First-principles data

Cu2Se3Te [Cc, no. 9] was studied in DFT-r2SCAN, where its κL along a at 300 K (BTE, r2SCAN) equals 1.09 W/m·K, its BTE-calculated b-direction phonon thermal conductivity κph at 300 K in r2SCAN equals 0.83 W/m·K, its κL,c(300 K) from DFT (r2SCAN) + phonon BTE equals 0.92 W/m·K, its phonon mean free path at which the normalized cumulative κL reaches 0.5 (BTE with r2SCAN, T = 300 K) equals 27.5 nm, its isotope-pure κph at T = 300 K, averaged over directions (BTE, r2SCAN) equals 0.92 W/m·K and its Γ_4ph/Γ_total of heat-carrying phonons at 300 K (r2SCAN, BTE) equals 14.5 %.
Within DFT-r2SCAN, chalcopyrite zinc silicon phosphide is found to have a κL along a at 300 K (BTE, r2SCAN) of 27.68 W/m·K, a BTE-calculated b-direction phonon thermal conductivity κph at 300 K in r2SCAN of 27.68 W/m·K, a κL,c(300 K) from DFT (r2SCAN) + phonon BTE of 27.84 W/m·K, a phonon mean free path at which the normalized cumulative κL reaches 0.5 (BTE with r2SCAN, T = 300 K) of 517.7 nm, an isotope-pure κph at T = 300 K, averaged over directions (BTE, r2SCAN) of 28.70 W/m·K and a Γ_4ph/Γ_total of heat-carrying phonons at 300 K (r2SCAN, BTE) of 5.7 %.
Within DFT-r2SCAN, Ca3TeO6 [P21/c] is found to have a κL along a at 300 K (BTE, r2SCAN) of 3.22 W/m·K, a BTE-calculated b-direction phonon thermal conductivity κph at 300 K in r2SCAN of 3.43 W/m·K, a κL,c(300 K) from DFT (r2SCAN) + phonon BTE of 3.23 W/m·K, a phonon mean free path at which the normalized cumulative κL reaches 0.5 (BTE with r2SCAN, T = 300 K) of 27.2 nm, an isotope-pure κph at T = 300 K, averaged over directions (BTE, r2SCAN) of 3.36 W/m·K and a Γ_4ph/Γ_total of heat-carrying phonons at 300 K (r2SCAN, BTE) of 15.2 %.
Within DFT-r2SCAN, columbite-type calcium metaniobate is found to have a κL along a at 300 K (BTE, r2SCAN) of 3.14 W/m·K, a BTE-calculated b-direction phonon thermal conductivity κph at 300 K in r2SCAN of 2.98 W/m·K, a κL,c(300 K) from DFT (r2SCAN) + phonon BTE of 5.77 W/m·K, a phonon mean free path at which the normalized cumulative κL reaches 0.5 (BTE with r2SCAN, T = 300 K) of 18.7 nm, an isotope-pure κph at T = 300 K, averaged over directions (BTE, r2SCAN) of 4.00 W/m·K and a Γ_4ph/Γ_total of heat-carrying phonons at 300 K (r2SCAN, BTE) of 7.0 %.
Within DFT-r2SCAN, monoclinic strontium orthosilicate is found to have a κL along a at 300 K (BTE, r2SCAN) of 1.61 W/m·K, a BTE-calculated b-direction phonon thermal conductivity κph at 300 K in r2SCAN of 2.35 W/m·K, a κL,c(300 K) from DFT (r2SCAN) + phonon BTE of 1.59 W/m·K, a phonon mean free path at which the normalized cumulative κL reaches 0.5 (BTE with r2SCAN, T = 300 K) of 15.4 nm, an isotope-pure κph at T = 300 K, averaged over directions (BTE, r2SCAN) of 1.84 W/m·K and a Γ_4ph/Γ_total of heat-carrying phonons at 300 K (r2SCAN, BTE) of 12.4 %.
arsenopyrite-type RuSbTe was studied in r²SCAN+rVV10, where its κL along a at 300 K (BTE, r2SCAN) equals 18.88 W/m·K, its BTE-calculated b-direction phonon thermal conductivity κph at 300 K in r2SCAN equals 19.50 W/m·K, its κL,c(300 K) from DFT (r2SCAN) + phonon BTE equals 19.48 W/m·K, its phonon mean free path at which the normalized cumulative κL reaches 0.5 (BTE with r2SCAN, T = 300 K) equals 94.1 nm, its isotope-pure κph at T = 300 K, averaged over directions (BTE, r2SCAN) equals 20.15 W/m·K and its Γ_4ph/Γ_total of heat-carrying phonons at 300 K (r2SCAN, BTE) equals 2.8 %.
In the lab, AlTaO4 (C2/m) shows a thermal conductivity of 3.9 W/(m K) (polycrystal, 94.5% dense, 298 K, laser flash with DSC heat capacity). aluminum tantalate [Pbcn, no. 60] was studied in DFT-r2SCAN, where its κL along a at 300 K (BTE, r2SCAN) equals 14.09 W/m·K, its BTE-calculated b-direction phonon thermal conductivity κph at 300 K in r2SCAN equals 6.89 W/m·K, its κL,c(300 K) from DFT (r2SCAN) + phonon BTE equals 12.61 W/m·K, its phonon mean free path at which the normalized cumulative κL reaches 0.5 (BTE with r2SCAN, T = 300 K) equals 48.0 nm, its isotope-pure κph at T = 300 K, averaged over directions (BTE, r2SCAN) equals 11.24 W/m·K and its Γ_4ph/Γ_total of heat-carrying phonons at 300 K (r2SCAN, BTE) equals 4.6 %.
AgCuSe4SiZn [I-4, no. 82] was studied in DFT-r2SCAN, where its κL along a at 300 K (BTE, r2SCAN) equals 1.64 W/m·K, its BTE-calculated b-direction phonon thermal conductivity κph at 300 K in r2SCAN equals 1.64 W/m·K, its κL,c(300 K) from DFT (r2SCAN) + phonon BTE equals 1.17 W/m·K, its phonon mean free path at which the normalized cumulative κL reaches 0.5 (BTE with r2SCAN, T = 300 K) equals 42.6 nm, its isotope-pure κph at T = 300 K, averaged over directions (BTE, r2SCAN) equals 1.49 W/m·K and its Γ_4ph/Γ_total of heat-carrying phonons at 300 K (r2SCAN, BTE) equals 18.3 %.
Within r²SCAN+rVV10, Ba3Te7Th [Imm2, no. 44] is found to have a κL along a at 300 K (BTE, r2SCAN) of 0.80 W/m·K, a BTE-calculated b-direction phonon thermal conductivity κph at 300 K in r2SCAN of 0.57 W/m·K, a κL,c(300 K) from DFT (r2SCAN) + phonon BTE of 0.65 W/m·K, a phonon mean free path at which the normalized cumulative κL reaches 0.5 (BTE with r2SCAN, T = 300 K) of 12.0 nm, an isotope-pure κph at T = 300 K, averaged over directions (BTE, r2SCAN) of 0.68 W/m·K and a Γ_4ph/Γ_total of heat-carrying phonons at 300 K (r2SCAN, BTE) of 13.2 %.
Experimentally, ZnSnAs2 (I-42d) has a thermal conductivity of 15 W/(m K) (chalcopyrite, 300 K). chalcopyrite zinc tin arsenide was studied in r²SCAN+rVV10, where its κL along a at 300 K (BTE, r2SCAN) equals 17.77 W/m·K, its BTE-calculated b-direction phonon thermal conductivity κph at 300 K in r2SCAN equals 17.77 W/m·K, its κL,c(300 K) from DFT (r2SCAN) + phonon BTE equals 18.69 W/m·K, its phonon mean free path at which the normalized cumulative κL reaches 0.5 (BTE with r2SCAN, T = 300 K) equals 247.5 nm, its isotope-pure κph at T = 300 K, averaged over directions (BTE, r2SCAN) equals 18.57 W/m·K and its Γ_4ph/Γ_total of heat-carrying phonons at 300 K (r2SCAN, BTE) equals 11.6 %.
FMoO4Tb [P2_1/c, no. 14] was studied in DFT-r2SCAN, where its κL along a at 300 K (BTE, r2SCAN) equals 2.56 W/m·K, its BTE-calculated b-direction phonon thermal conductivity κph at 300 K in r2SCAN equals 2.10 W/m·K, its κL,c(300 K) from DFT (r2SCAN) + phonon BTE equals 2.88 W/m·K, its phonon mean free path at which the normalized cumulative κL reaches 0.5 (BTE with r2SCAN, T = 300 K) equals 25.1 nm, its isotope-pure κph at T = 300 K, averaged over directions (BTE, r2SCAN) equals 2.50 W/m·K and its Γ_4ph/Γ_total of heat-carrying phonons at 300 K (r2SCAN, BTE) equals 16.6 %.
Within DFT-r2SCAN, calcium ferrate(VI) [P2/c, no. 13] (remark: without scattering by spins) is found to have a κL along a at 300 K (BTE, r2SCAN) of 3.31 W/m·K, a BTE-calculated b-direction phonon thermal conductivity κph at 300 K in r2SCAN of 2.06 W/m·K, a κL,c(300 K) from DFT (r2SCAN) + phonon BTE of 5.41 W/m·K, an isotope-pure κph at T = 300 K, averaged over directions (BTE, r2SCAN) of 3.57 W/m·K and a maximum directional lattice thermal conductivity at 300 K from the Boltzmann transport equation with r2SCAN of 5.42 W/m·K.